DFT results

formula	space group	system	method	remark	result	lab value
Co3SiO5	Pmn21	-	PBE+U	-	highest spin magnetic moment among all atomic sites 2.710 μB	-
Mg4CdZnO6	#164	-	DFT-PBE	-	electron effective mass 0.31 m_0	-
yttrium tantalate (YTaO4)	#115	pressure: 16 GPa	DFT-PBE	-	a-axis length 3.514 Å; c 5.223 Å; ρ_calc 8.596 g/cm3; average nearest-neighbor distance ⟨d_NN⟩ 2.092 Å; shortest Ta–neighbor distance in the first coordination shell 2.022 Å; maximum distance from Ta to its first-shell neighbors 2.022 Å	YTaO4 (phase not stated) at ambient pressure: density = 7.5 g/cm³ (Nb-activated phosphor)
GeZn2O3	Cm	-	DFT-PBEsol	-	mean atomic volume 12.5 Å³/atom	-
MgCu2-type Be2Ti	-	pressure: 9 GPa	PW91	-	DOS within ~0.2 eV of E_F 0.452 states/eV per atom; spin polarization P close to the Fermi level 13.37 %; highest spin magnetic moment among all atomic sites 0.829 μB	-
CuSn3O4	-	sheet, +6% uniaxial strain in its plane, at right angles to a shortest lattice vector	DFT-PBEsol	-	DOS within ~0.2 eV of E_F 0.232 states/eV per atom; spin polarization P close to the Fermi level 3.26 %; E_strained − E_unstrained 27.14 meV per atom; uniaxial membrane stress (negative in compression) 4.011 N/m	-
cesium lead triiodide (CsPbI3)	#221	-	DFT-PBE	-	calculated E_gap 1.47 eV	-
zinc-blende magnesium telluride	-	-	DFT-PBEsol	-	mean atomic volume 33.4 Å³/atom	MgTe (P63mc): volume = 32.42 Å³/atom (diffraction)
Ge3Si	#186	under biaxial strain of -1.6% in the (0001) plane	DFT-PBEsol	-	E_strained − E_unstrained 6.917 meV per atom; ⟨σ_∥⟩ (tension positive) -3.183 GPa	-
In3GaAl2N6	#156	uniaxially strained by -2% along [0001]	DFT-PBEsol	-	mean atomic volume 13.0 Å³/atom	-
SiGe	#51	ε_biax = -3% in the (010) plane, all other strains zero	GFN1-xTB (tight binding)	without LO-TO splitting	top zone-centre optical mode 492 1/cm	Si0.5Ge0.5 (diamond-type random alloy, Fd-3m): highest zone-centre phonon = 490 cm⁻¹ (film, 300 K, Raman scattering)
Ge2N2O	#44	uniaxially strained by +1.5% along [010]	PBE+D3	-	mean atomic volume 14.1 Å³/atom	unstrained Ge2N2O (Cmc21): volume = 13.68 Å³/atom (diffraction)
scandium niobate (ScNbO4)	#115	-	GW (G0W0 from PBE)	-	calculated direct band gap 3.277 eV	ScNbO4 (P2/c): optical gap = 4.8 eV (from a fit with excitons, not a Tauc plot, at room temperature, by diffuse reflectance, on a powder)
Nd2Co3Sb4	#72	-	DFT-PBE	-	ΔE_f -0.54 eV/atom	-
Co4GeSi3	#146	uniaxially strained by -1% along [1-100]	GFN1-xTB (tight binding)	-	E_strained − E_unstrained 0.713 meV per atom; σ (uniaxial, tension positive) -1.987 GPa	-
Co2Cu	P-3m1	-	PET-OMat-S (machine-learned potential)	-	ΔE_f 0.08 eV/atom	-
Mn2Ni	P4/nmm	-	DFT-PBEsol	-	mean atomic volume 10.4 Å³/atom	-
NbWTi2O8	P2/m	-	TPSS	-	calculated E_gap 0.00 eV	-
Ga2PSb	#156	-	DFT-PBEsol	doubtful	DOS within ~0.2 eV of E_F 0.055 states/eV per atom	-
zinc-blende GaAs	F-43m	+1.5% biaxial strain in the (001) plane	GFN1-xTB (tight binding)	-	mean atomic volume 24.4 Å³/atom	unstrained GaAs (F-43m): volume = 22.59 Å³/atom (diffraction)
Ni4HfZrSi4	Cmmm	-	DFT-PBE	-	DOS within ~0.2 eV of E_F 0.531 states/eV per atom	-
MgZnTe2	#115	-	DFT-PBE	-	directional harmonic mean hole mass ⟨1/m_h*⟩⁻¹ 0.286 m_0	-
TaNbO5	Pm	-	DFT-HSE06	-	calculated E_gap 3.14 eV	-
B2 CuTi	#221	-	DFT-PBEsol	doubtful	net magnetization 0.43 Bohr magnetons per atom	-